First-principles data

Compound, Symmetry, System, Functional, Remark, Volume [Å³ per atom], observed
Ga₃BP₄, #121, atomic ordering with I4̄2m symmetry, r2SCAN, -, 18, -
B₅P₂Bi₂Sb, #160, "biaxial ε∥ = -3.6%, (112̄0) plane", PBEsol, -, 15, -
Ruddlesden–Popper Ti₂Sr₃O₇, #139, "biaxial ε∥ = +1.5%, (100) plane", HSE06, -, 13, unstrained Ti2Sr3O7 (I4/mmm): volume 12.92 Å³/atom (diffraction)
Al₂Ga₂NAs₃, #115, -, PBEsol, -, 19, -
LuInSc2Tl4Se8, C2/m, at 0.5 GPa, SevenNet-l3i5 (machine-learned potential), -, 27, -
cadmium zinc telluride (CdZn₂Te₃), #156, -, r2SCAN, -, 31, -
W₃S₂Se₄, #156, -, r²SCAN+rVV10, -, 20, -
Ca₂TeF₂, #164, "biaxial ε∥ = -1%, (112̄0) plane", vdW-DF2, -, 22, -
copper oxide (Cu₄O₃), #141, "biaxial ε∥ = -1.6%, (110) plane", PBEsol, doubtful, 12, unstrained Cu4O3 (I41/amd): volume 12.09 Å³/atom (diffraction)
Ca2MgCo2, Immm, -, PBEsol, -, 20, -
Cu4InGaAl2S8, Amm2, -2% uniaxial strain along [100], SevenNet-l3i5 (machine-learned potential), -, 19, -
Sc₅PSe₄, #87, [100] axis strained uniaxially by -1.6%, r2SCAN, -, 20, -